Calculated properties

Formula; Space group; System; Method; Volume [Å³/atom]; experimental value
Ti₂PtS₄Se₂; No. 156; -; r2SCAN+D3(BJ); 20; -
TeO₃ (tellurium(VI) oxide); No. 167; -2% biaxial strain parallel to (0001); SOGGA11-X; 11; unstrained TeO3 (R-3c): volume = 11.35 Å³/atom (diffraction)
Al₅P₃As₂; No. 44; P = 1 GPa; PET-OMAD-S (machine-learned potential); 21; -
YBiSbInO₆; No. 146; P = 2 GPa; DFT (LDA); 14; -